Computed values

crystal & space group & case & theory & remark & result & measured \\
\hline
tetragonal InAuO & P4/mmm, tetragonal & - & AM05 & - & volume 17 Å³ per atom & - \\
orthorhombic ordered Ba$_{0.5}$Sr$_{0.5}$ZrO$_3$ & Amm2, orthorhombic & - & revPBE & doubtful & hole mass (harmonic mean over directions) 1.336 m_e & - \\
trigonal WTiSSe$_3$ & P3m1, trigonal & - & DFT-LDA & - & density of states within about 0.2 eV of the Fermi level 0.264 states/eV per atom & - \\
rhombohedral GaAlO$_3$ & R32, rhombohedral & uniaxial [0001] strain of +3.6% & HSE06@PBE & - & computed band gap 5.2 eV & GaAlO3 (alloy, R-3c): band gap 6.45 eV (film, XPS energy-loss onset) \\
cubic MnAu & Pm-3m, cubic & - & GGA-PBE & not the ground state & magnetic moment 2.1 μB per atom & - \\
cubic SnS$_2$ (tin(IV) sulfide) & Fd-3m, cubic & - & PW91 & - & computed smallest direct gap 1.238 eV & SnS2 (P-3m1): smallest direct gap 2.88 eV (optical measurement) \\
monoclinic ordered Ge$_{0.5}$Si$_{0.5}$O$_2$ & P2$_1$, monoclinic & (100) in-plane biaxial strain of -3.6% & TPSS & - & electron effective mass 0.57 electron masses & - \\
monoclinic Ag$_4$CuNiSn$_2$ & Pm, monoclinic & (001) in-plane biaxial strain of -3.6% & GGA-PBE & - & density of states within about 0.2 eV of the Fermi level 0.378 states/eV per atom; energy relative to the unstrained cell 9.976 meV/atom; mean in-plane stress, positive in tension -1.968 GPa & - \\
rhombohedral MoSn$_2$S$_6$ & R-3, rhombohedral & uniaxial [0001] strain of -0.5% & rev-vdW-DF2 & - & energy relative to the unstrained cell 0.039 meV/atom; uniaxial stress, positive in tension -0.120 GPa & - \\
FeB-type titanium monosilicide & - & uniaxial [001] strain of +1% & PET-OMat-S (machine-learned potential) & - & volume 15 Å³ per atom & - \\
GeBiSbTe4 & I-4m2 & - & vdW-DF-cx & - & volume 33 Å³ per atom & - \\
monoclinic CoPdNi$_2$Si$_8$ & Cm, monoclinic & pressure: 6 GPa & r²SCAN & - & computed band gap 0.0 eV & - \\
wurtzite silicon carbide & - & (11-20) in-plane biaxial strain of +1% & MEAM (force field) & without LO-TO splitting & highest zone-center phonon 1221 cm⁻¹ & unstrained SiC (3-layer polytype, F-43m): highest zone-centre phonon 795 cm⁻¹ (Raman) \\
LaFe4Sb12 & Im-3 & +2.25% biaxial strain in the (111) plane, other dimensions held & GGA-PBEsol & - & mean distance to the nearest neighbour 2.599 Å; shortest distance from Fe to its first shell of neighbours 2.544 Å; longest distance from Fe to its first shell of neighbours 2.561 Å & - \\
tetragonal BaPbTi$_2$O$_6$ & P4/mmm, tetragonal & - & MACE-MPA-0+D3(BJ) (machine-learned potential) & - & volume 13 Å³ per atom & - \\
monoclinic ScInSi$_2$O$_7$ & C2/m, monoclinic & - & GGA-PBEsol & - & formation energy -2.7 eV per atom & - \\